First-principles data

In3NPAs [P3m1]
functional: LDA
E_f: -0.03 eV atom⁻¹

HgMg3S3Se [P3m1]
functional: PET-OMat-S (machine-learned potential)
elastic stiffness coefficient c44: 16.41 GPa

Co3Ni2Si10 [C2/m], -3% uniaxial strain along [010]
functional: PBE
longest Ni bond length in the first coordination shell: 2.360 Å
strain averaged over the two transverse directions: 0.997 %

AlTaO4 (aluminum tantalate) [C2/m], -1.5% uniaxial strain along [010]
functional: r2SCAN
longest Ta bond length in the first coordination shell: 2.284 Å
strain averaged over the two transverse directions: 0.399 %

Hf3Zr2B4N [R3m]
functional: SevenNet-l3i5 (machine-learned potential)
remark: without LO-TO splitting
highest Γ-point phonon frequency: 547 cm-1

In2GaAlO6 [R3]
functional: MACE-MPA-0+D3(BJ) (machine-learned potential)
remark: without LO-TO splitting
highest Γ-point phonon frequency: 649 cm-1

YC2 (yttrium dicarbide) [P6/mmm]
functional: PBEsol
N(E) within ~0.2 eV of E_F: 0.400 states/eV per atom
mean magnitude of the group velocity on the Fermi surface: 6.486 10⁵ m/s
G_H: 122.4 GPa
VRH Young's modulus: 308.6 GPa
elastic stiffness coefficient c11: 314.4 GPa
elastic stiffness coefficient c12: 137.9 GPa

Pt3ZnO6 [Cmmm], +1% uniaxial strain along [100]
functional: r2SCAN
a: 7.197 Å
b-axis length: 9.925 Å
unit cell dimension c: 3.176 Å
calculated density: 10.93 g/cm3
mean nearest-neighbour distance: 2.020 Å
minimum first-shell coordination distance d_min of O: 1.973 Å

Ti2TaNbRu4 [P4/mmm]
functional: PBEsol
a: 4.375 Å
unit cell dimension c: 6.197 Å
calculated density: 10.83 g/cm3
mean nearest-neighbour distance: 2.678 Å
minimum first-shell coordination distance d_min of Ru: 2.675 Å
longest Ru bond length in the first coordination shell: 2.687 Å

Mg2GeSnO6 [R3]
functional: SevenNet-0+D3(BJ) (machine-learned potential)
remark: without LO-TO splitting
highest Γ-point phonon frequency: 645 cm-1

Sn2GeSi3N8 [Pm], -3% biaxial strain in the (001) plane
functional: PBEsol
conduction-band effective mass: 0.36 m₀

MgZn2O3 [P3m1], at 16 GPa
functional: PBE
average volume per atom: 11.1 Å³ per atom

TiMoIr3Co3 [Pm]
functional: r2SCAN
remark: doubtful: it includes the strain energy of another functional's geometry
E_f: -0.28 eV atom⁻¹

cubic perovskite strontium hafnate, -1.6% uniaxial strain along [110]
functional: optB88-vdW
average volume per atom: 13.8 Å³ per atom

Ba2YTaO6 (barium yttrium tantalate) [P4/mmm]
functional: LDA
calculated bandgap energy: 2.40 eV
experiment: Ba2YTaO6 (Fm-3m): band gap 4.6 eV (powder, diffuse reflectance)

InGaSe2 [P4/ncc]
functional: PET-MAD-S 1.6 (machine-learned potential)
remark: doubtful: it includes the strain energy of another functional's geometry
E_f: -0.61 eV atom⁻¹